First-principles data

At the PET-OMat-S (machine-learned potential) level, TiSiO4 (space group Cmmm) shows a lowest ω<sub>opt</sub>(Γ) (< 0 if imaginary) of 97.09 cm^-1.
According to WC, YLuScAlO<sub>6</sub> (space group R3, #146) (remark: doubtful) has a hole effective mass m<sub>h</sub>* harmonically averaged over directions of 1.880 mₑ.
At the r²SCAN+D3(BJ) level, SrSbSe<sub>2</sub>F (space group P4/nmm, #129) shows an average volume per atom of 23.8 A^3/atom.
At the PBE+D3(BJ) level, α-TiNBr (space group Pmmn, #59) (uniaxially strained by -1.5% along [001]) shows an average volume per atom of 17.9 A^3/atom. In the lab, unstrained TiNBr (Pmmn) shows a volume of 18.26 Å³/atom (diffraction).
According to GGA-PBEsol, CdZrNi<sub>2</sub>In (space group Cmmm, #65) (uniaxially strained by +0.5% along [001]) has a longest center-to-vertex distance in the Cd coordination polyhedron of 2.727 Å.
At the SevenNet-0 (machine-learned potential) level, Pt2SSe3 (space group C2/m) (remark: doubtful: it includes the strain energy of another functional's geometry) shows an E<sub>f</sub> of -0.34 eV per atom.
At the SevenNet-0 (machine-learned potential) level, PtNiGeSi (space group Pm) shows an E<sub>f</sub> of -0.51 eV per atom.
According to revTPSS, KYHf2O6 (space group P4/mmm) (remark: doubtful: it includes the strain energy of another functional's geometry) has an E<sub>f</sub> of -3.21 eV per atom.
According to GGA-PBE, GaN has an average volume per atom of 12.2 A^3/atom. Experiment gives it a volume of 11.52 Å³/atom (diffraction).
At the HSEsol level, rutile (TiO<sub>2</sub>) shows a calculated E<sub>g</sub> of 3.28 eV. Experiment gives it a band gap of 3.0 eV (rutile, bulk).
At the GGA-PBEsol level, CdZnS<sub>2</sub> (space group P3m1, #156) shows a hole effective mass m<sub>h</sub>* harmonically averaged over directions of 0.384 mₑ.
According to GGA-PBE, cubic NiAs<sub>2</sub> has an E<sub>f</sub> of -0.21 eV per atom.
At the DFT-LDA level, Al2PAs (space group R3m) shows a calculated E<sub>g</sub> of 1.19 eV.
According to MACE-MPA-0 (machine-learned potential), MgMnTe<sub>2</sub> (space group Cm, #8) has an E<sub>f</sub> of -0.53 eV per atom.
According to GGA-PBE, PtNi6CuAl8 (space group Pmmm) (-0.5% uniaxial strain along [001]) has a near-Fermi-level density of states (DOS, window half-width ≈ 0.4 eV) of 0.351 states/eV per atom.
According to optB88-vdW, TiTaWVC2 (space group Pm) has a near-Fermi-level density of states (DOS, window half-width ≈ 0.4 eV) of 0.482 states/eV per atom.
At the r²SCAN level, PbSrNb2O6 (space group P4/mmm) (+2.4% biaxial strain in the (001) plane) shows a unit-cell parameter a of 4.140 Å, a unit-cell parameter c of 7.998 Å, a calculated density of 6.986 g cm⁻³, a ⟨d<sub>NN</sub>⟩ of 2.201 Å, a shortest bond length from Pb to its first coordination sphere of 2.904 Å and a longest center-to-vertex distance in the Pb coordination polyhedron of 2.927 Å.
According to GGA-PBEsol, TiRuNi<sub>2</sub>Si<sub>8</sub> (space group Cmmm, #65) (12 GPa) has an average volume per atom of 13.2 A^3/atom.
According to GGA-PBE, PdRu<sub>3</sub>Si<sub>4</sub> (space group Amm2, #38) (in the PdNi<sub>3</sub>Si<sub>4</sub> lattice) has a near-Fermi-level density of states (DOS, window half-width ≈ 0.2 eV) of 0.650 states/eV per atom.
At the r²SCAN+D4 level, a two-dimensional crystal of BiSbSe<sub>3</sub> (biaxial in-plane strain ε = +2.25%) shows a calculated E<sub>g</sub> of 0.72 eV.
According to GGA-PBEsol, Ta<sub>2</sub>Nb<sub>2</sub>CN<sub>3</sub> (space group Cm, #8) has a near-Fermi-level density of states (DOS, window half-width ≈ 0.2 eV) of 0.349 states/eV per atom.
According to PBE0@PBE, Hf<sub>8</sub>O<sub>13</sub> (space group R-3, #148) has a calculated smallest direct gap of 2.076 eV.
At the r²SCAN+D3(BJ) level, SbSeI (space group Pnma, #62) (uniaxially strained by -0.5% along [100]) shows a calculated smallest direct gap of 1.641 eV.
At the GGA-PBEsol level, Sr<sub>2</sub>ZrTiO<sub>6</sub> (space group I4/m, #87) (biaxially strained by -3% in the (110) plane) (remark: doubtful: the result may have an error that comes from the set-up or the analysis) shows an electron effective mass of 0.76 mₑ.
According to SevenNet-0+D3(BJ) (machine-learned potential), As2Se3 (space group P21/c) has an average volume per atom of 23.4 A^3/atom. In experiments on it, the volume is 25.93 Å³/atom (diffraction).
According to GGA-PBEsol, AuAlO<sub>2</sub> (space group R-3m, #166) (initial space group C2/m) has a calculated density of 9.600 g cm⁻³, a ⟨d<sub>NN</sub>⟩ of 1.966 Å, a unit-cell parameter a of 2.898 Å, a unit-cell parameter c of 18.26 Å and a minimum Au–neighbor distance d<sub>min</sub> of 2.098 Å.
According to GGA-PBE, Li2SbBiO6 (space group R3) has a calculated E<sub>g</sub> of 1.81 eV.
At the DFT-LDA level, HfSi3CGe3 (space group Pmm2) (remark: doubtful: it includes the strain energy of another functional's geometry) shows an E<sub>f</sub> of 0.12 eV per atom.
At the GGA-PBE level, L10 AuCu shows a near-Fermi-level density of states (DOS, window half-width ≈ 0.2 eV) of 0.315 states/eV per atom and a total energy with respect to the P-6m2 structure of -86.96 meV per atom.
According to PBE+D3(BJ), SnZnO<sub>2</sub> (space group P4mm, #99) has a lowest ω<sub>opt</sub>(Γ) (< 0 if imaginary) of 144.5 cm^-1, an average ε<sub>∞</sub> of 6.176 and a n<sub>avg</sub> (long-wavelength limit, mean over directions) of 2.485.
According to r²SCAN, hcp Ag (space group P6<sub>3</sub>/mmc, #194) (biaxially strained by -0.75% in the (11-20) plane) (remark: doubtful: the k-mesh, or the interpolation on it, may be too coarse) has a strain energy E<sub>s</sub> of 0.972 meV per atom and a direction-averaged in-plane stress σ<sub>ip</sub> (positive for tension) of -1.189 GPa.
According to HSE, cubic PbTiO<sub>3</sub> (space group Pm-3m, #221) (relaxed from Pmmm) has a calculated smallest direct gap of 2.732 eV and a total energy with respect to the Pm-3m structure of 0.00 meV per atom.